compound & symmetry & system & functional & result & lab value \\
\hline
Bi$_3$Te$_4$I & #160 & - & HSE06+D3 & theoretical E$_{gap}$ 0.92 eV & - \\
HfZrB$_2$O & #160 & - & GGA-PBEsol & bulk resistivity at room temperature 12.5 μΩ-cm & - \\
Nb3Se2 & I4/mmm & - & optB86b-vdW & net magnetization 0.00 μB/atom & - \\
TaO(AsO$_4$) & #85 & - & r²SCAN & electronic contribution to the dielectric constant 4.02; frequency of the lowest-lying optic mode at the zone centre 79 cm-1; maximum phonon frequency ω$_{max}$ at Γ (with NAC) 1023 cm-1; mean wavenumber of the polar vibrational modes 255 cm-1 & - \\
ordered ZrTe$_{2.5}$S$_{0.5}$ & #6 & - & PBE with spin-orbit coupling & Fermi-surface-averaged spin splitting (GGA-PBE) 70 meV & - \\
NaVO$_2$(OH)$_2$ & #7 & - & r²SCAN & net magnetization 0.00 μB/atom & - \\
LiAgAu2 & P4/mmm & - & GGA-PBEsol & cell volume per atom 15.8 A^3/atom & - \\
BaPtBi & P-6m2 & wavelength: 633, thickness: 10 & PBEsol, from the optical spectrum & intraband plasma energy ħω_p 3.79 eV & - \\
CsPbF3 & R3c & - & r²SCAN & electronic contribution to the dielectric constant 2.79; frequency of the lowest-lying optic mode at the zone centre 59 cm-1; maximum phonon frequency ω$_{max}$ at Γ (with NAC) 410 cm-1 & - \\
A15 triniobium tin & - & - & isotropic Eliashberg theory in r2SCAN & isotropic Eliashberg T$_c$ (r2SCAN) 34.6 K & superconducting temperature 18 K (zero field) \\
Rb2Al2O(BO3)2 & P312 & - & r²SCAN & cell volume per atom 14.8 A^3/atom & Rb2Al2O(BO3)2 (P21/c): volume 14.91 Å³/atom (293 K, diffraction) \\
La2Te & P4/nmm & - & r2SCAN+rVV10 & net magnetization 0.00 μB/atom & - \\